DFT results

## SrCaO2 in P4/mmm, at 8 GPa
r2SCAN-L results
volume per atom: 14.6 Å³/atom

## MgPtPd2 in P4/mmm, +2% biaxial strain in the (001) plane
r2SCAN meta-GGA results
volume per atom: 15.3 Å³/atom

## MgCuTeF in P4/nmm
DFT-LDA results
volume per atom: 15.9 Å³/atom

## KAlSiO4 in I-4
PET-MAD-S 1.6 (machine-learned potential) results
volume per atom: 15.3 Å³/atom
experiment: KAlSiO4 (P63): volume 14.32 Å³/atom (diffraction)

## LuBrI2 in P21/m
rVV10 results
volume per atom: 36.4 Å³/atom

## ScNi5 in F-43m
r2SCAN-L results
volume per atom: 12.3 Å³/atom
experiment: ScNi5 (P6/mmm): volume 12.34 Å³/atom (diffraction)

## Y2Ni2Ga in Immm, biaxially strained by +1.5% in the (001) plane
DFT-LDA results
volume per atom: 17.3 Å³/atom

## Pb4SnS5 in R-3m
PET-OMAD-S (machine-learned potential) results
volume per atom: 25.3 Å³/atom

## kesterite-type MgCu2SnSe4
SevenNet-0 (machine-learned potential) results
volume per atom: 24.7 Å³/atom

## Ni2CuIn in P4/mmm
SevenNet-l3i5 (machine-learned potential) results
volume per atom: 13.4 Å³/atom

## lonsdaleite silicon
DFT (PBEsol) results
volume per atom: 20.0 Å³/atom
experiment: Si (Fd-3m): volume 20.02 Å³/atom (300 K, diffraction)

## NaScH4 in Cmcm
r2SCAN meta-GGA results
volume per atom: 11.8 Å³/atom

## LiTaRuSi in F-43m
DFT (PBEsol) results
volume per atom: 13.4 Å³/atom

## HfNbV2C4 in Cmmm
PET-MAD-S 1.6 (machine-learned potential) results
volume per atom: 10.5 Å³/atom

## Pt3Rh in Pm-3m
HSE06 hybrid DFT results
volume per atom: 14.7 Å³/atom

## ordered AlTeBr0.25Cl0.25I0.5 in P1
vdW-DF3-opt1 results
volume per atom: 34.1 Å³/atom